With DFT (PBE), we obtain for tetragonal ordered W0.5Mo0.5O3 in P4mm (remark: doubtful) a lattice constant c of 4.099 Å.
With r2SCAN meta-GGA, we obtain for a (11-20) slab of rhombohedral ordered Cd0.5Zn0.5S in R3m (d_slab = 7.9 Å) a surface energy of 0.42 J/m2.
Calculations on a 2D sheet of ScSbSe2S with HSE06 hybrid DFT (remark: doubtful) yield an ionization energy of 5.23 eV.
With revPBE, we obtain for a (111)-oriented slab of Ag2O (silver oxide) (~8 Å thick) an ionization energy of 5.22 eV.
With DFT (PBEsol), we obtain for AuSn2Sb2 in C2/c a density of states within about 0.2 eV of the Fermi level of 0.407 states/eV per atom.
With PBEsol+D3(BJ), we obtain for a 2D sheet of In3Ga3Se2STe3 (remark: doubtful) an ionization energy of 4.73 eV.
Calculations on AuCuInSn in P3m1 with r2SCAN+D3(BJ)-ATM+SOC yield a density of states within about 0.4 eV of the Fermi level of 0.320 states/eV per atom.
With DFT (PBEsol), we obtain for a (001) slab of monoclinic MoCrSi2 in P21 (d_slab = 14.1 Å) a surface energy of 2.50 J/m2.
Calculations on trigonal ordered Sc0.5Al0.5N in P-3m1 with PBE0 yield a calculated widest gap near the Fermi level of 2.045 eV and a calculated gap between filled and empty levels of 2.045 eV.
Calculations on tetragonal PbSnTeSe in P4/mmm with PW91 (remark: doubtful: it includes the strain energy of another functional's geometry) yield an energy of mixing from PbSnTe2 and PbSnSe2 in the P4/mmm structure of 43.44 meV/atom.
With r2SCAN meta-GGA, we obtain for the (100) surface of rutile SnO2 in P42/mnm (9.7 Å film) a surface energy of 1.48 J/m2.
With WC, we obtain for a (11-20)-oriented slab of WP (tungsten phosphide) (thickness of about 10 Å, with substitution of the outermost P by Sb) a density of states within about 0.2 eV of the Fermi level of 0.645 states/eV per atom.
With PET-OMAD-S (machine-learned potential), we obtain for orthorhombic YSe (yttrium monoselenide) in Immm a volume of 23.0 Å³/atom. In the lab, YSe (Fm-3m) shows a volume of 23.19 Å³/atom (diffraction).
With DFT (PBE), we obtain for P incorporated on the Si sublattice (site 5 of 8) in trigonal SnGe3Si8 in P3m1 (1/24 substitution) a calculated gap between filled and empty levels of 0.000 eV.
With DFT (PBE), we obtain for the (11-20) surface of AgZn3 in P-6m2 (4.3 Å film) a surface energy of 0.87 J/m2.
Calculations on a (11-20) slab of rhombohedral Sr2N (strontium subnitride) in R-3m (d_slab = 5.7 Å) with r2SCAN+D3(BJ) (remark: doubtful: it includes the strain energy of another functional's geometry) yield a surface energy of 0.82 J/m2.
With DFT (PBE), we obtain for N incorporated on the O sublattice (site 1 of 3) in monoclinic ordered Mg0.4Zn0.6O in C2/m (1/15 substitution) a net spin moment of the cell of 1 μB and a largest spin moment on one atom of 0.256 μB.
Calculations on the (10-10) surface of KAlMo2O8 in P-3m1 (9.7 Å film) with HSE06@PBE yield a calculated band gap of 2.12 eV.
Calculations on M-type yttrium tantalate with HSE06@PBE yield a calculated band gap of 6.03 eV. In experiments on it, the optical gap is 5.0 eV (single crystal, absorption edge from Tauc plots of polarized transmittance).
With DFT-LDA, we obtain for monoclinic Pb3Sn2Se5 in C2/m a volume of 26.5 Å³/atom.
With DFT (PBEsol), we obtain for a (100)-oriented slab of GaAl2As3 (~10 Å slab cut parallel to the {110} planes of the cubic parent structure) an ionization energy of 5.24 eV.
Calculations on a neutral Ga-site vacancy in rhombohedral GaAlS3 in R3c (40-site supercell) with DFT (PBEsol) (remark: doubtful: the moment doesn't fit the electron count, so bands are partly filled on this k-mesh) yield a net spin moment of the cell of 0.805 μB and a largest spin moment on one atom of 0.075 μB.
With DFT-LDA, we obtain for a (11-20) slab of hexagonal NbW2CN2 in P-6m2 (d_slab = 8.7 Å) a mean distance to the nearest neighbour of 2.107 Å, a distance between the film's outermost nuclei of 7.108 Å and a shortest distance between two atoms of 2.013 Å.
Calculations on a (001) slab of K2NiF4-type Ba2RuO4 in I4/mmm (d_slab = 13.3 Å) with DFT (PBEsol) yield a work function of 2.07 eV.
Calculations on a (110) slab of orthorhombic Ti3CoPd2Ge3 in Amm2 (d_slab = 3.5 Å) with r2SCAN meta-GGA yield a density of states within about 0.2 eV of the Fermi level of 0.835 states/eV per atom.
Calculations on a (110) slab of monoclinic In2O3 (indium oxide) in C2/m (d_slab = 12.7 Å) with DFT (PBEsol) yield a surface energy of 1.29 J/m2.
Calculations on monoclinic InBN2 in Cm with DFT (PBE) (remark: doubtful) yield a mean electronic relative permittivity of 8.016 and a long-wavelength refractive index (mean over directions) of 2.831.
With optB88-vdW, we obtain for a 2D sheet of monoclinic Hf3ZrN4Cl4 in Cm (2 layers thick) a hole mass (harmonic mean over directions) of 2.282 m_e.
Calculations on Fe incorporated on the Al sublattice in tetragonal ordered Al0.5Ga0.5P in P-4m2 (10% Fe doping) with DFT-LDA yield a lattice constant a of 3.818 Å, a lattice constant c of 5.400 Å, a mean distance from the doped site to its 4 nearest neighbours of 2.235 Å and a change in volume per atom of -0.788 %.
With DFT (PBEsol), we obtain for tetragonal copper(I) tetraiodomercurate(II) a volume of 32.5 Å³/atom. Measurements on it find a volume of 32.45 Å³/atom (diffraction).
Calculations on hexagonal CaGa2 in P63/mmc with revPBE yield a density of states within about 0.2 eV of the Fermi level of 0.130 states/eV per atom.
With HSE06@PBE, we obtain for a (11-20) slab of trigonal ordered CdS0.5Se0.5 in P3m1 (d_slab = 6.3 Å) an electron affinity of 3.79 eV.